Calculated properties

Q: What does HSE06 hybrid DFT give for Mg2Al2Se5 (P-3m1, #164)?
A: The calculated energy gap is 2.1 eV.

Q: What does r2SCAN meta-GGA give for BaSrTi2N4 (P4mm, #99)?
A: The calculated energy gap is 1.1 eV.

Task: estimate the HSE06 hybrid DFT result for Sr2SnGeO6 (I4/m, #87).
Answer: calculated minimum direct band gap 2.99 eV

Q: What does r2SCAN meta-GGA give for Na3TaO4 (sodium orthotantalate) (Pmn21, #31)?
A: The calculated energy gap is 4.5 eV.

Task: estimate the r2SCAN+D4 result for Bi2Po2Se (R-3m, #166).
Answer: ρ 8.81 g/cm3 and E_hull (compound itself excluded from the hull) -13 meV/atom

Task: estimate the r2SCAN meta-GGA result for AlB2 (aluminum diboride) (P6/mmm, #191).
Answer: 300 K resistivity of 8-nm-wide square nanowires calculated with the r²SCAN functional 12.5 μΩ cm

Q: What does r2SCAN+rVV10 give for Pb4Ta2TeSe3 (R3m, #160)?
A: The ρ is 9.87 g/cm3, the E_hull (compound itself excluded from the hull) is 77 meV/atom, the cohesive energy (E_coh) is 4.45 eV/atom and the total DOS at the Fermi energy is 0.53 per eV per atom.

Q: What does r2SCAN+rVV10 give for LiRaBr3 (I4/mcm, #140)?
A: The total magnetic moment per atom is 0.0 μB per atom.

Q: What does r2SCAN+rVV10, from the Fermi surface give for CuS (copper monosulfide) (R-3m, #166)?
A: The average Drude plasma frequency is 3.99 eV.
Measurements on CuS (P63/mmc) find a plasma energy of 4.5 eV (nanostructure, Drude fit).

Task: estimate the HSE06 hybrid DFT result for RbLiTe (P63/mmc, #194).
Answer: total magnetic moment per atom 0.0 μB per atom

Q: What does r2SCAN meta-GGA give for LuScAl2O6 (Pmc21)?
A: The formation energy per atom is -3.6 eV/atom.

Q: What does r2SCAN+rVV10 give for Tl2S (thallous sulfide) (P-3m1, #164)?
A: The total magnetic moment per atom is 0.0 μB per atom.